Calculated properties

Crystal; Symmetry; System; Method; Remark; Result; measured
tetragonal LaPt2Ga2; No. 129; -; r²SCAN; -; "length of lattice vector a 4.356 Å; lattice constant c 10.28 Å; theoretical density 11.38 g/cc; mean nearest-neighbor separation 2.676 Å; mean interatomic distance between lanthanum and its 16 nearest neighbouring atoms 3.346 Å"; -
Ag2Zn2InGa; Pm; -; r²SCAN; doubtful: the k-mesh, or the interpolation on it, may be too coarse; "length of lattice vector a 5.497 Å; unit-cell parameter b 2.931 Å"; -
monoclinic Nb2Te2Se; No. 12; -; r²SCAN; -; "length of lattice vector a 15.11 Å; unit-cell parameter b 3.535 Å; lattice constant c 10.43 Å; theoretical density 7.336 g/cc; mean nearest-neighbor separation 2.699 Å; interaxial angle β in the conventional cell 122.3 deg"; -
nickel dioxide; -; free-standing 2D crystal, two layers, parallel, O over a deeper O; HSE06+D3; -; "length of lattice vector a 2.759 Å; mean nearest-neighbor separation 1.846 Å; thickness t measured between outermost atomic centres 6.502 Å; center-to-center interlayer distance 4.633 Å"; -
TaW3; Immm; -; r²SCAN; -; "length of lattice vector a 3.200 Å; unit-cell parameter b 4.519 Å; lattice constant c 9.065 Å; theoretical density 18.56 g/cc; mean nearest-neighbor separation 2.754 Å; mean interatomic distance between tungsten and its 8 nearest neighbouring atoms 2.767 Å"; -
δ-tungsten mononitride; -; -; r²SCAN; -; "length of lattice vector a 2.860 Å; lattice constant c 2.894 Å; theoretical density 16.02 g/cc; mean nearest-neighbor separation 2.196 Å; mean interatomic distance between tungsten and its 6 nearest neighbouring atoms 2.196 Å"; a = 2.9 Å (hP2), density = 15940 kg/m³ (hexagonal)
HfSSe; -; free-standing 2D crystal, two layers, parallel, Se over S; r²SCAN+D3(BJ); -; "length of lattice vector a 3.685 Å; mean nearest-neighbor separation 2.579 Å; thickness t measured between outermost atomic centres 9.614 Å; center-to-center interlayer distance 6.630 Å"; -
Co2C; Pnnm; -; GGA-PBEsol; -; "length of lattice vector a 4.300 Å; unit-cell parameter b 4.315 Å; lattice constant c 2.840 Å; theoretical density 8.186 g/cc; mean nearest-neighbor separation 1.877 Å; mean interatomic distance between cobalt and its 3 nearest neighbouring atoms 1.877 Å"; a = 4.371, b = 4.447, c = 2.897 Å (diffraction, on the paper's own axes), density = 7.651 g/cm³ (X-ray)
trigonal Mg2Y3Al; No. 164; -; r²SCAN; -; "length of lattice vector a 5.273 Å; lattice constant c 6.468 Å; theoretical density 3.650 g/cc; mean nearest-neighbor separation 3.207 Å; mean interatomic distance between aluminum and its 8 nearest neighbouring atoms 3.216 Å"; -
trigonal Ni2Cu; No. 164; -; GGA-PBEsol; -; "length of lattice vector a 2.465 Å; lattice constant c 6.073 Å; theoretical density 9.400 g/cc; mean nearest-neighbor separation 2.447 Å; mean interatomic distance between copper and its 12 nearest neighbouring atoms 2.479 Å"; -
orthorhombic Nb2Fe3Pt3; No. 47; -; GGA-PBEsol; -; "length of lattice vector a 3.831 Å; unit-cell parameter b 3.848 Å; lattice constant c 7.448 Å; theoretical density 14.19 g/cc; mean nearest-neighbor separation 2.619 Å; mean interatomic distance between niobium and its 12 nearest neighbouring atoms 2.690 Å"; -
tetragonal germania; -; -; r²SCAN; -; "length of lattice vector a 4.414 Å; lattice constant c 2.878 Å; theoretical density 6.197 g/cc; mean nearest-neighbor separation 1.881 Å; mean interatomic distance between germanium and its 6 nearest neighbouring atoms 1.891 Å"; a = 4.396 Å (298 K, X-ray powder diffraction), density = 6.28 g/cm³ (tetragonal, single crystal)
orthorhombic PdAu4; No. 71; -; r²SCAN; -; "length of lattice vector a 2.944 Å; unit-cell parameter b 4.000 Å; lattice constant c 14.41 Å; theoretical density 17.50 g/cc; mean nearest-neighbor separation 2.839 Å; mean interatomic distance between gold and its 12 nearest neighbouring atoms 2.889 Å"; -
tetragonal SmCoSi; No. 129; -; GGA-PBEsol; -; "length of lattice vector a 3.875 Å; lattice constant c 7.068 Å; theoretical density 7.428 g/cc; mean nearest-neighbor separation 2.510 Å; mean interatomic distance between silicon and its 4 nearest neighbouring atoms 2.273 Å"; a = 4.01, c = 6.776 Å (PbFCl type)
LiSeAsS; Pm; -; GGA-PBEsol; -; "length of lattice vector a 3.819 Å; unit-cell parameter b 3.729 Å; lattice constant c 5.547 Å; theoretical density 4.060 g/cc; mean nearest-neighbor separation 2.398 Å; interaxial angle β in the conventional cell 93.13 deg"; -
zincblende boron phosphide; -; -; HSE; -; "length of lattice vector a 4.519 Å; theoretical density 3.008 g/cc; mean nearest-neighbor separation 1.957 Å; mean interatomic distance between phosphorus and its 4 nearest neighbouring atoms 1.957 Å"; a = 4.538 Å (zinc blende, single crystal, 100 K, single-crystal XRD), density = 2.9 g/cm³
cubic Ti3Ge; No. 223; -; r²SCAN; -; "length of lattice vector a 5.037 Å; theoretical density 5.619 g/cc; mean nearest-neighbor separation 2.593 Å; mean interatomic distance between titanium and its 14 nearest neighbouring atoms 2.927 Å"; -
PtGe2; Pnnm; -; r²SCAN; -; "length of lattice vector a 5.769 Å; unit-cell parameter b 6.219 Å; lattice constant c 2.963 Å; theoretical density 10.63 g/cc; mean nearest-neighbor separation 2.505 Å; mean interatomic distance between platinum and its 6 nearest neighbouring atoms 2.536 Å"; a = 5.779, b = 6.197, c = 2.914 Å (diffraction, on the paper's own axes)
cubic Ru2NiAl; No. 225; -; GGA-PBEsol; -; "length of lattice vector a 5.862 Å; theoretical density 9.492 g/cc; mean nearest-neighbor separation 2.538 Å; mean interatomic distance between ruthenium and its 8 nearest neighbouring atoms 2.538 Å"; -
tetragonal Ba2Zn; No. 139; -; r²SCAN; -; "length of lattice vector a 4.150 Å; lattice constant c 15.21 Å; theoretical density 4.312 g/cc; mean nearest-neighbor separation 3.500 Å; mean interatomic distance between zinc and its 8 nearest neighbouring atoms 3.500 Å"; -
hexagonal magnesium diboride; -; -; r²SCAN; -; "length of lattice vector a 3.069 Å; lattice constant c 3.497 Å; theoretical density 2.673 g/cc; mean nearest-neighbor separation 2.011 Å; mean interatomic distance between magnesium and its 12 nearest neighbouring atoms 2.489 Å"; a = 3.09, c = 3.53 Å (AlB2 type), density = 2.63 g/cm³ (hexagonal, theoretical density)
trigonal vanadium ditelluride; No. 164; -; rVV10; -; "length of lattice vector a 3.759 Å; lattice constant c 6.552 Å; theoretical density 6.340 g/cc; mean nearest-neighbor separation 2.746 Å; mean interatomic distance between vanadium and its 6 nearest neighbouring atoms 2.746 Å"; a = 3.689, c = 6.405 Å (CdI2 type)
scandium(III) selenide; -; free-standing 2D crystal, two layers, turned 180°, Se over a deeper Se; HSE06+D3; -; "length of lattice vector a 3.859 Å; mean nearest-neighbor separation 2.646 Å; thickness t measured between outermost atomic centres 15.76 Å; center-to-center interlayer distance 9.537 Å"; -
Sc2CuAl3; P3m1; -; r²SCAN; -; "length of lattice vector a 4.376 Å; lattice constant c 6.381 Å; theoretical density 3.678 g/cc; mean nearest-neighbor separation 2.662 Å; mean interatomic distance between scandium and its 14 nearest neighbouring atoms 3.020 Å"; -